Calculated properties

1. trigonal VCuBe₄ (P3̄m1): DFT (LDA) lowest zone-center optical phonon frequency 159 cm^-1, maximum phonon frequency ω_max at the Gamma point (no NAC) 830 cm^-1
2. monoclinic Ti₂NbO₂N₃ (C2/m): DD-r2SCANH with spin-orbit coupling offset of the lowest direct gap above the band gap computed with DD-r²SCANH 0.00 eV
3. tetragonal Ra₂GaPN₄ (I4̄): DFT-r2SCAN E_f -0.77 eV/atom
4. orthorhombic BaF2 (Pnma): DFT-r2SCAN E_f -4.16 eV/atom; vs observed: BaF2 (Fm-3m): formation enthalpy -1200 kJ/mol (298 K)
5. orthorhombic BaBr₂F (Cmce): r2SCAN+rVV10 E_f -2.58 eV/atom
6. hexagonal NaNbTe₂ (P6₃/mmc): an independent-particle absorption spectrum (r2SCAN+rVV10, shifted to G0W0's gap) computed offset of the absorption edge above Eg 0.45 eV
7. monoclinic Li₂Zr₅S₈ (C2/m): DFT-r2SCAN Ep,mid/Ep,max of the three principal plasma energies 0.97, average interband ε2 from 800 to 2500 nm 20.2, average C_abs/V of a small sphere in water (λ = 700–1350 nm) 9.3 μm² per μm³, average C_abs/V of a small sphere in water (λ = 400–700 nm) 28.3 μm² per μm³
8. rhombohedral Pb₂CdTeO₆ (R3̄): DFT-r2SCAN computed minimum direct band gap 3.14 eV
9. trigonal CaCuZnP₂ (P3m1): DFT-r2SCAN total magnetic moment per atom 0.00 μ_B/atom
10. rhombohedral Tl₂CdAs₂Te₅ (R3m): r2SCANh E_f -0.18 eV/atom
11. trigonal Ti₄C₂H₃ (P3m1): DFT-r2SCAN ρ 4.41 g/cc, decomposition energy (negative if stable) -1 meV atom⁻¹, cohesive energy of the solid 5.38 eV/atom, electronic DOS g(EF) 0.30 per eV per atom
12. tetragonal ThSbTe (P4/nmm): DFT-PBE ρ 8.84 g/cc, decomposition energy (negative if stable) -47 meV atom⁻¹, cohesive energy of the solid 4.84 eV/atom, electronic DOS g(EF) 0.51 per eV per atom
13. orthorhombic SrCuScSe₃ (Cmcm): DFT-HSE06 volume 22.8 Å3/atom
14. rhombohedral Li₂PbMnF₆ (R3): r2SCAN+U (remark: the magnetic order is undecided) total magnetic moment per atom 0.00 μ_B/atom
15. orthorhombic SrCaPb (Pnma): DFT-r2SCAN ε∞ (r2SCAN) 14.39
16. sudburyite (PdSb): DFT-r2SCAN E_f -0.43 eV/atom
17. trigonal CsLuS₂ (P3̄m1): DFT-r2SCAN E_f -2.05 eV/atom
18. cubic YHg₃ (Pm3̄m): DFT-r2SCAN computed Eg 0.00 eV; vs observed: YHg3 (P63/mmc): band gap 0 eV (a metal, no gap)
19. monoclinic CaAlF₅ (P2₁/m): DFT-r2SCAN E_f -4.00 eV/atom
20. Mg3ZrN3F (Pmmm), temperature: 300: Boltzmann equation in PET-MAD, on a structure that the potential relaxed and DFT didn't direction-averaged lattice thermal conductivity at room temperature from the phonon BTE with a machine-learning interatomic potential 7.48 W/(m K), lattice contribution to the thermal conductivity at room temperature, maximum over all directions (Boltzmann transport, machine-learnt potential) 9.14 W/(m K), min. principal κL (300 K, BTE, MLIP) 6.18 W/(m K), ratio of largest to smallest principal lattice thermal conductivity at room temperature from the phonon Boltzmann equation with a machine-learnt potential 1.48, average lattice thermal conductivity without isotope scattering at room temperature from the Boltzmann transport equation with a machine-learned interatomic potential 7.67 W/(m K), MLIP-BTE average phonon linewidth normalized by frequency at room temperature 4.7 %
21. orthorhombic LuYTe₆ (Amm2): r2SCAN+rVV10 total magnetic moment per atom 0.00 μ_B/atom
22. hexagonal SbF₃ (P6₃): r2SCAN+rVV10 ρ 4.46 g/cc, decomposition energy (negative if stable) 38 meV atom⁻¹, cohesive energy of the solid 3.84 eV/atom; vs observed: SbF3 (Ama2): density 4.38 g/cm³, cohesive energy 352 kcal/mol (298 K)
23. Na3NbSbO2(PO4)3 (Cc): DFT-HSE06 computed minimum direct band gap 3.91 eV, computed band gap including spin-orbit coupling 3.90 eV
24. half-Heusler ScPdSb (F-43m): DFT-r2SCAN ρ 7.08 g/cc, decomposition energy (negative if stable) -191 meV atom⁻¹
25. TiAlB4 (P6/mmm): DFT-r2SCAN r2SCAN electron-phonon resistivity at room temperature in the lowest-resistivity direction 10.51 uOhm cm, resistivity ratio of the least conductive to the most conductive direction at the r2SCAN level 1.13, phonon-limited resistivity at 77 K from the Ziman formula (r2SCAN) 0.36 uOhm cm, phonon-limited temperature coefficient of resistivity α (300 K) 0.536 % per K, r2SCAN Drude scattering time τ at room temperature 15.0 fs, unscreened plasma frequency ωp from the r²SCAN functional 5.35 eV
26. tetragonal ScRhAl₅ (P4/mmm): DFT-PBEsol ρ 4.01 g/cc, electronic DOS g(EF) 0.31 per eV per atom
27. monoclinic LaMg₂I₇ (P2₁/m): a calculation of effective masses (r2SCAN on HSE06+D3's structure, without spin-orbit coupling) average effective mass of holes 2.17 m_e, m*_DOS,e 1.78 m_e, smallest principal value of the conduction-band effective mass tensor 0.83 m_e, interband spacing to the next-higher band at the electron band edge 0.05 eV, valence-band DOS effective mass 4.14 m_e, smallest principal effective mass of holes 1.00 m_e
28. LiBO2 (I-42d): DFT-r2SCAN maximum electromechanical coupling coefficient k_t² 1.0 %, largest d33 over all crystal orientations 2.3 pC/N, maximum longitudinal piezoelectric stress coefficient 0.52 C m⁻², g33,max 32.9 mV m/N, dh 0.0 pC/N, largest shear component of the piezoelectric tensor dij 11.4 pC/N
29. rhombohedral ordered InTe₀.₅Se₀.₅ (R3m): r2SCAN, averaged at 300 K average effective mass of holes 0.34 m_e
30. monoclinic NaAsSe₂ (C2/c): DFT-r2SCAN computed minimum direct band gap 1.35 eV; vs observed: NaAsSe2 (Pc): band gap 1.75 eV (powder, optical absorption edge)
31. C15 MgZn₂ (Fd3̄m): DFT-r2SCAN α_sol (flat surface) 22 %, −Re(ε)/Im(ε) at a wavelength of 250 nm 3.32, reflectivity at 250 nm 82 %, luminous transmittance in daylight (10 nm film) 9 %, polarization contrast in reflectance at 250 nm 0 points
32. monoclinic SmCo₂Be₂ (C2/m): DFT-r2SCAN (remark: 4f moments left out) maximum magnetic moment on an individual atom 1.36 Bohr magnetons, saturation magnetization 0.00 T, spin polarization ratio at the Fermi energy (absolute value) 0.0 %